fcc Ca (Fm-3m), at 1.5 GPa / r2SCAN+D3(BJ) / volume: 39 Å³/atom; vs expt.: Ca (Fm-3m) at ambient pressure: volume 43.34 Å³/atom (diffraction)